Computed values

TiTa3Si2 in Fmm2, +1.5% biaxial strain in the (001) plane, other dimensions held by HSEsol => computed band gap 0.00 eV
tetragonal Mg4IrCu in No. 97, external pressure of 2.5 GPa by vdW-DF3-opt2 => computed band gap 0.00 eV
CdGaAlSSe3 in P1 by HSE12 => computed band gap 3.29 eV
orthorhombic K4H3Br in No. 47 by HSE06 => computed band gap 4.54 eV
tetragonal CsLi2F3 in No. 139 by DD-r2SCANH+SOC => computed band gap 12.20 eV
monoclinic Cu2HgSnSTe3 in No. 8 by HSE06 (remark: doubtful) => computed band gap 0.45 eV
Sn4TiS4Se6 in P3m1, at 2 GPa by rVV10 (remark: doubtful: the gap is so narrow that the bands may be crossed or inverted) => computed band gap 0.08 eV
tetragonal tungsten(VI) oxide in No. 130, +2% biaxial strain in (001), no Poisson relaxation by HSE06 => computed band gap 1.70 eV; vs experimental value: unstrained WO3 (P21/c): band gap = 2.76 eV
orthorhombic Rb2PdCl3Br in No. 38 by evGW@r2SCAN => computed band gap 5.28 eV
wurtzite cadmium selenide in No. 186 by HSE06 => computed band gap 1.58 eV; vs experimental value: band gap = 1.8 eV (295 K)
hexagonal TaZrCGe in No. 187 by LDA (VWN) => computed band gap 0.00 eV
monoclinic ordered Hf0.5Ti0.5Ge0.5Si1.5 in No. 5 by HISS => computed band gap 0.00 eV
orthorhombic Au3Ag in No. 25, external pressure of 3 GPa by HSE06 => computed band gap 0.00 eV
cubic MoGa3 in No. 221 by HSE06 => computed band gap 0.00 eV
monoclinic MgThBr6 in No. 12 by TASK => computed band gap 4.47 eV
B3 beryllium sulphide, biaxially strained by -0.5% in the (111) plane by DD-RSH-CAM => computed band gap 4.58 eV; vs experimental value: unstrained BeS (F-43m): band gap = 5.5 eV
CsNaSe in P4/nmm by LDA => computed band gap 1.84 eV
BeZn5SSe5 in Pm by HSE06 => computed band gap 2.77 eV
tetragonal RuGa2 in No. 139 by PBEsol+DMFT => computed band gap 0.00 eV; vs experimental value: RuGa2 (Fddd): band gap = 0.36 eV (polycrystal, 95% dense, Arrhenius fit of resistivity above 500 K)
hexagonal AsSeCl in No. 186 by PBEsol+D3(BJ) => computed band gap 1.01 eV
Sr3Ti2ZrO9 in P-3m1 by PBEsol => computed band gap 2.20 eV
Mg3Hf2ZrPd6 in Immm by HISS => computed band gap 0.00 eV
trigonal SrPbSO6 in No. 149, constrained to the SrGeSO6 lattice by PBEsol => computed band gap 2.88 eV
monoclinic Ca4TaSbN6 in No. 5 by HSEsol+SOC => computed band gap 2.53 eV
hexagonal YScB4 in No. 191 by PBEsol => computed band gap 0.00 eV
monoclinic Ru2PtCuAl2 in No. 5 by HSE06 => computed band gap 0.00 eV
cubic Ag2LiGaF6 in No. 225 by DD-r2SCANH => computed band gap 6.67 eV
rock-salt aluminum nitride, biaxially strained by -1% in the (111) plane by r2SCANh => computed band gap 6.35 eV; vs experimental value: unstrained AlN (wurtzite, P63mc): band gap = 6.2 eV (298 K)
tetragonal ZrPd5As in No. 123 by HSE06 => computed band gap 0.00 eV
rhombohedral ordered ZnSe0.25Te0.75 in No. 160 by LDA => computed band gap 0.49 eV
orthorhombic InAsO4 (indium(III) arsenate) in No. 20 by HSE06 => computed band gap 4.26 eV
half-Heusler TiPtGe, -0.75% uniaxial deformation along [110] by WC => computed band gap 0.84 eV